Simulation summary

CdI2-type Se2Sn by PBE+D3(BJ) => calculated band gap 0.32 eV; vs lab value: band gap = 1.0 eV (1T layered hexagonal (trigonal), optical absorption)
fcc Ir in Fm-3m, No. 225, (111)-plane biaxial strain: +0.75% by PBE => calculated band gap 0.00 eV; vs lab value: unstrained Ir (fcc, Fm-3m): band gap = 0 eV (a metal, no gap)
alpha-Li3Sb by HSE06@PBE => calculated band gap 0.95 eV; vs lab value: band gap = 1.0 eV (hexagonal, n-type photocathode)
ordered Al0.5In0.5P in P3m1, No. 156 by PBEsol => calculated band gap 0.00 eV; vs lab value: Al0.5In0.5P (alloy, F-43m): smallest direct gap = 2.61 eV (film, 6e+17 carriers per cm³, p-type cladding layer in laser structure, photoreflectance)